DFT results

At the MACE-MPA-0 (machine-learned potential) level, tetragonal ordered MgSe0.5Te0.5 (I-42d) shows a cell volume per atom of 30.3 Å³/atom.

According to BLYP, rhombohedral InGa3BSb5 (R3m) has a density of states within about 0.2 eV of the Fermi energy of 0.079 states/eV per atom.

At the HSE06 level, trigonal Sc3LuO6 (P3m1) shows an E_form of -3.60 eV per atom.

According to PBEsol, tetragonal ZrS (P4/nmm) ((110) biaxial strain, ε∥ = +1.6%, ε⊥ = 0) has a density of states within about 0.2 eV of the Fermi energy of 0.691 states/eV per atom, a ΔE vs. the undeformed cell of 9.460 meV per atom and a half-trace of the in-plane stress tensor (compression negative) of 5.069 GPa.

According to PBEsol+D3(BJ), KAsTe2 (R3m) has a cell volume per atom of 30.3 Å³/atom.

At the PET-OMAD-S (machine-learned potential) level, orthorhombic CaS3 (Aea2) shows a cell volume per atom of 21.3 Å³/atom.

At the r2SCAN level, hexagonal Sc2Ni2GeSi (P-6m2) (in the Nd2Ni2GeSi lattice) shows a density of states within about 0.2 eV of the Fermi energy of 0.934 states/eV per atom.

Experiment gives CaTiF6 (R-3m) a volume of 16.99 Å³/atom (diffraction). At the PBEsol level, cubic CaTiF6 (Fm-3m) shows a cell volume per atom of 17.4 Å³/atom.

In experiments on Ba2BiNbO6 (double perovskite, R-3), the smallest direct gap is 3.24 eV (film, UV-vis transmission and reflection). At the r2SCAN level, monoclinic Ba2BiNbO6 (C2/m) (uniaxially strained by +1.6% along [001]) shows a theoretical lowest direct bandgap of 2.344 eV.

According to LDA, tetragonal MoNi (P4/mmm) has a ΘD (elastic) of 451.1 K.

According to HSE06, trigonal ordered Cd0.5Zn0.5Te (P3m1) (remark: doubtful: it includes the strain energy of another functional's geometry) has an E_form of -0.58 eV per atom.

According to LDA, tetragonal BaNiSnGe2 (I4mm) has a density of states within about 0.2 eV of the Fermi energy of 0.417 states/eV per atom.